Computed values

WHfC2 in R3m by a learned potential, on a structure that the potential relaxed and DFT didn't → volume after relaxation with a machine-learning interatomic potential instead of DFT 11.34 Å³/atom, ΔEf with both energy and relaxation from an ML potential instead of DFT -0.539 eV/atom, machine-learned force field energy above the hull of competing phases (MLFF-optimised geometry, not optimised by DFT) 110 meV/atom
Nb5TiTe2 in P-4m2 by a learned potential, on a structure that the potential relaxed and DFT didn't → volume after relaxation with a machine-learning interatomic potential instead of DFT 17.82 Å³/atom, ΔEf with both energy and relaxation from an ML potential instead of DFT -0.269 eV/atom, machine-learned force field energy above the hull of competing phases (MLFF-optimised geometry, not optimised by DFT) 77 meV/atom
Nb2CTeSe in P3m1 by a learned potential, on a structure that the potential relaxed and DFT didn't → volume after relaxation with a machine-learning interatomic potential instead of DFT 18.15 Å³/atom, ΔEf with both energy and relaxation from an ML potential instead of DFT -0.774 eV/atom, machine-learned force field energy above the hull of competing phases (MLFF-optimised geometry, not optimised by DFT) -1 meV/atom
Zr2S in Pnma by a learned potential, on a structure that the potential relaxed and DFT didn't → volume after relaxation with a machine-learning interatomic potential instead of DFT 18.86 Å³/atom, ΔEf with both energy and relaxation from an ML potential instead of DFT -1.134 eV/atom, machine-learned force field energy above the hull of competing phases (MLFF-optimised geometry, not optimised by DFT) 132 meV/atom
CdAl2Se4 (cadmium aluminum selenide) in Fd-3m by a learned potential, on a structure that the potential relaxed and DFT didn't → volume after relaxation with a machine-learning interatomic potential instead of DFT 22.26 Å³/atom, ΔEf with both energy and relaxation from an ML potential instead of DFT -0.971 eV/atom, machine-learned force field energy above the hull of competing phases (MLFF-optimised geometry, not optimised by DFT) 35 meV/atom; vs expt.: CdAl2Se4 (I-4): volume = 25.20 Å³/atom (diffraction)
Ir4Sr5As4Br2F4 in I4/mmm by a learned potential, on a structure that the potential relaxed and DFT didn't → volume after relaxation with a machine-learning interatomic potential instead of DFT 19.36 Å³/atom, ΔEf with both energy and relaxation from an ML potential instead of DFT -2.089 eV/atom, machine-learned force field energy above the hull of competing phases (MLFF-optimised geometry, not optimised by DFT) 18 meV/atom
CdMg2O3 in Fddd by a learned potential, on a structure that the potential relaxed and DFT didn't → volume after relaxation with a machine-learning interatomic potential instead of DFT 10.46 Å³/atom, ΔEf with both energy and relaxation from an ML potential instead of DFT -2.438 eV/atom, machine-learned force field energy above the hull of competing phases (MLFF-optimised geometry, not optimised by DFT) 80 meV/atom
RuB2 (ruthenium diboride) in R-3m by a learned potential, on a structure that the potential relaxed and DFT didn't → volume after relaxation with a machine-learning interatomic potential instead of DFT 8.84 Å³/atom, ΔEf with both energy and relaxation from an ML potential instead of DFT -0.198 eV/atom, machine-learned force field energy above the hull of competing phases (MLFF-optimised geometry, not optimised by DFT) 73 meV/atom; vs expt.: RuB2 (Pmmn): volume = 8.97 Å³/atom (diffraction)
Li6PbZnGa4F24 in P312 by a learned potential, on a structure that the potential relaxed and DFT didn't → volume after relaxation with a machine-learning interatomic potential instead of DFT 10.15 Å³/atom, ΔEf with both energy and relaxation from an ML potential instead of DFT -2.876 eV/atom, machine-learned force field energy above the hull of competing phases (MLFF-optimised geometry, not optimised by DFT) 25 meV/atom
Zn18ZrLa17Si18 in P-62m by a learned potential, on a structure that the potential relaxed and DFT didn't → volume after relaxation with a machine-learning interatomic potential instead of DFT 21.83 Å³/atom, ΔEf with both energy and relaxation from an ML potential instead of DFT -0.648 eV/atom, machine-learned force field energy above the hull of competing phases (MLFF-optimised geometry, not optimised by DFT) 30 meV/atom
V9TlSn7Sb4 in P6/mmm by a learned potential, on a structure that the potential relaxed and DFT didn't → volume after relaxation with a machine-learning interatomic potential instead of DFT 21.64 Å³/atom, ΔEf with both energy and relaxation from an ML potential instead of DFT -0.137 eV/atom, machine-learned force field energy above the hull of competing phases (MLFF-optimised geometry, not optimised by DFT) 63 meV/atom
Na2K2B5C2N3 in C2 by a learned potential, on a structure that the potential relaxed and DFT didn't → volume after relaxation with a machine-learning interatomic potential instead of DFT 17.41 Å³/atom, ΔEf with both energy and relaxation from an ML potential instead of DFT -0.619 eV/atom, machine-learned force field energy above the hull of competing phases (MLFF-optimised geometry, not optimised by DFT) 58 meV/atom
BiCdPdRh in Cmcm by a learned potential, on a structure that the potential relaxed and DFT didn't → volume after relaxation with a machine-learning interatomic potential instead of DFT 18.07 Å³/atom, ΔEf with both energy and relaxation from an ML potential instead of DFT -0.245 eV/atom, machine-learned force field energy above the hull of competing phases (MLFF-optimised geometry, not optimised by DFT) 91 meV/atom
Co15Ge14B in P1 by a learned potential, on a structure that the potential relaxed and DFT didn't → volume after relaxation with a machine-learning interatomic potential instead of DFT 13.30 Å³/atom, ΔEf with both energy and relaxation from an ML potential instead of DFT -0.175 eV/atom, machine-learned force field energy above the hull of competing phases (MLFF-optimised geometry, not optimised by DFT) 59 meV/atom
Al16Pd7Ti6 in Fm-3m by a learned potential, on a structure that the potential relaxed and DFT didn't → volume after relaxation with a machine-learning interatomic potential instead of DFT 15.45 Å³/atom, ΔEf with both energy and relaxation from an ML potential instead of DFT -0.585 eV/atom, machine-learned force field energy above the hull of competing phases (MLFF-optimised geometry, not optimised by DFT) 96 meV/atom
Cu3As (tricopper arsenide) in Cmcm by a learned potential, on a structure that the potential relaxed and DFT didn't → volume after relaxation with a machine-learning interatomic potential instead of DFT 14.32 Å³/atom, ΔEf with both energy and relaxation from an ML potential instead of DFT 0.115 eV/atom, machine-learned force field energy above the hull of competing phases (MLFF-optimised geometry, not optimised by DFT) 134 meV/atom; vs expt.: Cu3As (P-3c1): volume = 13.48 Å³/atom (diffraction); Cu3As (phase not stated): formation enthalpy = -2.8 kcal/mol (298 K)
AgY4As5 in I4/m by a learned potential, on a structure that the potential relaxed and DFT didn't → volume after relaxation with a machine-learning interatomic potential instead of DFT 23.61 Å³/atom, ΔEf with both energy and relaxation from an ML potential instead of DFT -1.226 eV/atom, machine-learned force field energy above the hull of competing phases (MLFF-optimised geometry, not optimised by DFT) 195 meV/atom
ZrScGdSrS6 in Pmc21 by a learned potential, on a structure that the potential relaxed and DFT didn't → volume after relaxation with a machine-learning interatomic potential instead of DFT 21.49 Å³/atom, ΔEf with both energy and relaxation from an ML potential instead of DFT -2.141 eV/atom, machine-learned force field energy above the hull of competing phases (MLFF-optimised geometry, not optimised by DFT) 74 meV/atom
Li6Ru7Ir2 in P-3c1 by a learned potential, on a structure that the potential relaxed and DFT didn't → volume after relaxation with a machine-learning interatomic potential instead of DFT 14.26 Å³/atom, ΔEf with both energy and relaxation from an ML potential instead of DFT 0.083 eV/atom, machine-learned force field energy above the hull of competing phases (MLFF-optimised geometry, not optimised by DFT) 138 meV/atom
ReGe in P213 by a learned potential, on a structure that the potential relaxed and DFT didn't → volume after relaxation with a machine-learning interatomic potential instead of DFT 14.61 Å³/atom, ΔEf with both energy and relaxation from an ML potential instead of DFT 0.095 eV/atom, machine-learned force field energy above the hull of competing phases (MLFF-optimised geometry, not optimised by DFT) 112 meV/atom
NiLaN3 in C2/m by a learned potential, on a structure that the potential relaxed and DFT didn't → volume after relaxation with a machine-learning interatomic potential instead of DFT 15.94 Å³/atom, ΔEf with both energy and relaxation from an ML potential instead of DFT -0.438 eV/atom, machine-learned force field energy above the hull of competing phases (MLFF-optimised geometry, not optimised by DFT) 171 meV/atom
Lu3Zr2Pt3 in P63/mcm by a learned potential, on a structure that the potential relaxed and DFT didn't → volume after relaxation with a machine-learning interatomic potential instead of DFT 20.68 Å³/atom, ΔEf with both energy and relaxation from an ML potential instead of DFT -0.994 eV/atom, machine-learned force field energy above the hull of competing phases (MLFF-optimised geometry, not optimised by DFT) 27 meV/atom
W7Ti2N10 in P4/mmm by a learned potential, on a structure that the potential relaxed and DFT didn't → volume after relaxation with a machine-learning interatomic potential instead of DFT 10.93 Å³/atom, ΔEf with both energy and relaxation from an ML potential instead of DFT -0.591 eV/atom, machine-learned force field energy above the hull of competing phases (MLFF-optimised geometry, not optimised by DFT) 71 meV/atom
Be2ZrC2 in P-3m1 by a learned potential, on a structure that the potential relaxed and DFT didn't → volume after relaxation with a machine-learning interatomic potential instead of DFT 9.31 Å³/atom, ΔEf with both energy and relaxation from an ML potential instead of DFT -0.540 eV/atom, machine-learned force field energy above the hull of competing phases (MLFF-optimised geometry, not optimised by DFT) 83 meV/atom
PtMo2Nb2Ti3B8 in Pmmm by a learned potential, on a structure that the potential relaxed and DFT didn't → volume after relaxation with a machine-learning interatomic potential instead of DFT 10.44 Å³/atom, ΔEf with both energy and relaxation from an ML potential instead of DFT -0.827 eV/atom, machine-learned force field energy above the hull of competing phases (MLFF-optimised geometry, not optimised by DFT) 33 meV/atom
Ta4HfSb4 in I4/m by a learned potential, on a structure that the potential relaxed and DFT didn't → volume after relaxation with a machine-learning interatomic potential instead of DFT 21.07 Å³/atom, ΔEf with both energy and relaxation from an ML potential instead of DFT -0.273 eV/atom, machine-learned force field energy above the hull of competing phases (MLFF-optimised geometry, not optimised by DFT) 89 meV/atom
W4VC5 in P63/mmc by a learned potential, on a structure that the potential relaxed and DFT didn't → volume after relaxation with a machine-learning interatomic potential instead of DFT 10.12 Å³/atom, ΔEf with both energy and relaxation from an ML potential instead of DFT -0.196 eV/atom, machine-learned force field energy above the hull of competing phases (MLFF-optimised geometry, not optimised by DFT) 62 meV/atom
W2Co2BC in Pmc21 by a learned potential, on a structure that the potential relaxed and DFT didn't → volume after relaxation with a machine-learning interatomic potential instead of DFT 9.90 Å³/atom, ΔEf with both energy and relaxation from an ML potential instead of DFT -0.097 eV/atom, machine-learned force field energy above the hull of competing phases (MLFF-optimised geometry, not optimised by DFT) 156 meV/atom
LaBO3 (lanthanum borate) in C2/c by a learned potential, on a structure that the potential relaxed and DFT didn't → volume after relaxation with a machine-learning interatomic potential instead of DFT 12.45 Å³/atom, ΔEf with both energy and relaxation from an ML potential instead of DFT -3.436 eV/atom, machine-learned force field energy above the hull of competing phases (MLFF-optimised geometry, not optimised by DFT) 22 meV/atom; vs expt.: LaBO3 (Pnma): volume = 12.52 Å³/atom (diffraction)
Mo2ScAuN4 in R-3m by a learned potential, on a structure that the potential relaxed and DFT didn't → volume after relaxation with a machine-learning interatomic potential instead of DFT 11.06 Å³/atom, ΔEf with both energy and relaxation from an ML potential instead of DFT -0.671 eV/atom, machine-learned force field energy above the hull of competing phases (MLFF-optimised geometry, not optimised by DFT) 113 meV/atom
Al2MoWLiB2 in Cmcm by a learned potential, on a structure that the potential relaxed and DFT didn't → volume after relaxation with a machine-learning interatomic potential instead of DFT 11.95 Å³/atom, ΔEf with both energy and relaxation from an ML potential instead of DFT -0.305 eV/atom, machine-learned force field energy above the hull of competing phases (MLFF-optimised geometry, not optimised by DFT) 41 meV/atom
Cu2Ni6Tm3 in Im-3m by a learned potential, on a structure that the potential relaxed and DFT didn't → volume after relaxation with a machine-learning interatomic potential instead of DFT 14.96 Å³/atom, ΔEf with both energy and relaxation from an ML potential instead of DFT -0.358 eV/atom, machine-learned force field energy above the hull of competing phases (MLFF-optimised geometry, not optimised by DFT) 42 meV/atom